Calculated properties

According to HSE06 hybrid DFT, Al$_2$Te$_4$O$_{11}$ (P2$_1$/c) has a theoretical min. direct gap of 4.17 eV, a calculated density of 5.02 g/cm³ and a signed distance to the hull of all other phases (positive above) of 0 meV per atom.
At the r2SCAN meta-GGA level, Ba3YO4 (C2/m) shows a formation energy from the elements of -2.88 eV per atom.
At the r2SCAN+U level, Ni$_3$Mo$_2$O$_8$(TeO$_3$) (C2/m) shows a shear elastic modulus of 53 GPa and a modulus of elasticity of 136 GPa.
At the the study of a defect (r2SCAN, against HSE06's band edges) level, Li replacing Be in ZnBeS$_2$ (R3m) shows a dopant E$_{form}$ (mid-gap Fermi level) of -0.74 eV.
According to an optimally tuned hybrid with spin-orbit coupling, Ag$_3$PS$_4$ (silver tetrathiophosphate) (Pmn2$_1$) has a theoretical band-gap energy of 2.64 eV. In the lab, it shows an optical gap of 2.43 eV (at room temperature, by diffuse reflectance).
According to r2SCAN+rVV10, AgCu$_2$SbSe$_4$ (I$\bar{4}$2m) has a calculated density of 5.88 g/cm³, a signed distance to the hull of all other phases (positive above) of 26 meV per atom and a cohesive energy of 3.31 eV per atom.
At the HSE06 hybrid DFT level, Ba2BeP2 (Ibam) shows a theoretical min. direct gap of 1.23 eV, a theoretical E$_g$^SOC of 1.15 eV, a calculated density of 4.31 g/cm³ and a signed distance to the hull of all other phases (positive above) of -24 meV per atom.
According to r2SCAN+rVV10, Ho$_2$Th (R$\bar{3}$m) (remark: 4f moments left out) has a net spin moment of 0.00 μB/atom.
At the r2SCAN+D4 level, Sb$_3$Se$_2$ (C2/m) shows a shear elastic modulus of 14 GPa and a modulus of elasticity of 36 GPa.
At the r2SCAN meta-GGA level, YMoB$_3$ (P2$_1$/m) shows a formation energy from the elements of -0.65 eV per atom.
According to r2SCAN, against HSE06's band edges, Hg replacing Al in Cu$_2$Al$_2$Se$_3$S (C2) has an acceptor ionisation energy (E$_A$ − E$_V$) of 0.15 eV and an energy separation between the deepest defect level and the nearest band edge of 0.15 eV.
According to HSE06, as a correction to r2SCAN+rVV10, the (0001) surface of WMo3Se8 (P-6m2) has a HSE06-calculated ionization energy (IE) of 5.31 eV and an E$_{vac}$ − E$_{CBM}$ (HSE06, most stable face) of 3.97 eV.
According to r2SCAN meta-GGA, KCaI$_3$ (potassium calcium iodide) (Cmcm) has a net spin moment of 0.00 μB/atom.
At the r2SCAN+rVV10 level, Tl$_2$CaSe$_2$ (R$\bar{3}$m) shows a net spin moment of 0.00 μB/atom.
According to r2SCAN+rVV10, ThSnGe (Cmcm) has a bulk modulus B of 91 GPa.
At the r2SCAN+rVV10 level, Ag2HfTe3 (C2/m) shows a formation energy from the elements of -0.51 eV per atom.
At the r2SCAN+rVV10 level, the (100) surface plane of LaCoSb$_2$ (P4/nmm) shows a surface formation energy of 1.12 J/m^2.
According to r2SCAN meta-GGA, FePd5 (Cmmm) has a cell volume per atom of 14.6 Å^3/atom.
At the r2SCAN meta-GGA level, the (010) surface plane of Sc$_2$MgIr$_3$ (Cmmm) shows a surface formation energy of 2.03 J/m^2.
According to r2SCAN meta-GGA, the (010) surface plane of TbMgNi (Cmcm) (non-spin-polarized) has an E$_{vac}$ − E$_F$ of 3.53 eV.
At the r2SCAN meta-GGA level, HgHf$_4$N$_3$ (P6$_3$/mmc) shows a cell volume per atom of 14.0 Å^3/atom.
According to HSEsol, Tl$_7$CuSn$_8$P$_8$S$_{32}$ (P1) has a cell volume per atom of 24.7 Å^3/atom.
At the r2SCAN meta-GGA level, ScCu$_5$ (F$\bar{4}$3m) shows a net spin moment of 0.00 μB/atom.
At the a learned potential, on slabs that it relaxed and DFT didn't level, Sr2SiTe2Se2 (P21/m) shows a ⟨γ⟩_Wulff (MLIP-relaxed slabs, not DFT-relaxed) of 0.38 J/m^2, a surface area share of the dominant form in the equilibrium morphology (slabs relaxed by ML potential, not DFT) of 41 %, an equilibrium crystal shape (ECS) flatness (slabs relaxed by ML potential, not DFT) of 1.17, a Wulff shape elongation (MLIP-relaxed slabs, no DFT relaxation) of 1.16 and an equilibrium morphology sphericity (slabs optimised by ML potential, not by DFT) of 0.87.